PET-MAD-S 1.6 (machine-learned potential) run on Al3 As3 Ga2 In1 P3 [Cm, monoclinic] finished: mean atomic volume = 22.4 Å³ per atom
r2SCAN+rVV10 run on ordered W0.25Mo0.75Se0.5Te1.5 [Pm, monoclinic], neutral selenium-on-tellurium antisite defect (SeTe) (site 1 of 6), simulation box of 24 atoms finished: computed largest gap near EF = 0.868 eV, computed gap between the highest occupied and lowest unoccupied levels = 0.868 eV
DFT (PBEsol) run on beta-iron monoboride [Pnma, orthorhombic] finished: heat of formation = -0.43 eV per atom; vs expt.: formation enthalpy -71.2 kJ/mol (orthorhombic)
EAM (force field) run on Ag1 Cu3 Ni2 [Amm2, orthorhombic] finished: mean atomic volume = 12.7 Å³ per atom
PET-OMat-S (machine-learned potential) run on Ni2AsI [P-6m2] (remark: without LO-TO splitting) finished: highest Γ-point phonon frequency = 237 1/cm
DFT (PBEsol) run on ordered W0.5Mo0.5 [Ama2, orthorhombic] finished: N(E) within ~0.4 eV of EF = 0.531 states/eV per atom
PET-OMAD-S (machine-learned potential) run on wurtzite copper(I) chloride finished: heat of formation = -0.41 eV per atom; vs expt.: CuCl (nantokite, F-43m): formation enthalpy -137.2 kJ/mol (298 K)
HSE06@PBE run on beta-TaNO [P21/c] finished: computed min. direct gap = 3.502 eV; vs expt.: smallest direct gap 2.67 eV (powder, optical)
PBEsol+U run on ordered Mg0.5Zn0.5GeO3 [R3, rhombohedral] finished: computed energy gap = 2.81 eV
DFT (PBEsol) run on wurtzite boron arsenide [P63mc, hexagonal] finished: computed energy gap = 1.02 eV; vs expt.: BAs (cubic (zinc blende), F-43m): band gap 1.82 eV (single crystal, 300 K, UV-visible absorption)
DFT (PBE) run on ordered GaSb0.25P0.75 [P-43m, cubic] finished: mean atomic volume = 23.0 Å³ per atom
revTPSS run on Ge2 Si3 Sn1 [P3m1, trigonal], (11-20)-oriented surface, hydrogen-terminated film, 8.1 Å thick finished: E_vac − E_CBM = 3.46 eV
r2SCAN+rVV10 run on Bi3SbSeTe5 [Cm], sheet, 1 layer (remark: doubtful) finished: E_vac − E_CBM = 4.49 eV
r2SCAN meta-GGA run on C2 N3 Zr5 [R-3m, rhombohedral] finished: N(E) within ~0.4 eV of EF = 0.242 states/eV per atom
DFT (PBE) run on ordered Hf0.5Zr0.5C [R-3m, rhombohedral], (10-10)-oriented surface, slab thickness = 4.8 Å finished: ⟨dNN⟩ = 2.159 Å, slab thickness between the outermost nuclei = 3.494 Å, shortest nearest-neighbor distance = 2.138 Å
DFT (PBEsol) run on 2H-aluminum nitride, (11-20)-oriented surface, slab thickness = 9.4 Å finished: E_vac − E_CBM = 2.93 eV; vs expt.: AlN (P63mc): electron affinity 1.9 eV
r2SCAN+D3(BJ) run on C5 Hf1 Mo2 Ta2 [C2/m, monoclinic] (remark: doubtful) finished: N(E) within ~0.2 eV of EF = 0.262 states/eV per atom
r2SCAN meta-GGA run on calcite-type manganese carbonate finished: lattice parameter a = 4.767 Å, lattice parameter c = 15.55 Å; vs expt.: a = 4.768, c = 15.635 Å (calcite-type, crystal structure refinement from earlier work)
optB88-vdW run on ordered In0.8Ga0.2As0.4Sb0.6 [Cm, monoclinic], neutral gallium-on-antimony antisite defect (GaSb) (site 3 of 3), 30-atom supercell, elemental reference states (remark: doubtful: it includes the strain energy of another functional's geometry) finished: defect formation enthalpy ΔHf = 0.84 eV
HSE06 hybrid DFT run on H4 N2 Se1 Zn1 [P21, monoclinic], copper substitutional on zinc (CuZn), 1/4 substitution finished: computed largest gap near EF = 2.884 eV, computed gap between the highest occupied and lowest unoccupied levels = 0.000 eV
DFT-LDA run on Mo1 O8 V2 [P2, monoclinic] finished: mean atomic volume = 12.3 Å³ per atom; vs expt.: Mo1 O8 V2 (Cmm2): volume 13.18 Å³/atom (diffraction)
DFT-LDA run on ordered In0.5Ga0.5As [Cm, monoclinic], (010)-oriented surface, slab thickness = 4.2 Å finished: ionization potential = 5.26 eV
DFT (PBEsol) run on Al1 C4 Hf1 Zr2 [Pmmm, orthorhombic], niobium substitutional on zirconium (NbZr), doped with 12.5% niobium finished: N(E) within ~0.4 eV of EF = 0.327 states/eV per atom
PET-MAD-S 1.6 (machine-learned potential) run on Al3 Ga2 In2 P7 [I-4m2, tetragonal], neutral indium-on-gallium antisite defect (InGa), 28-atom supercell, elemental reference states finished: defect formation enthalpy ΔHf = 0.37 eV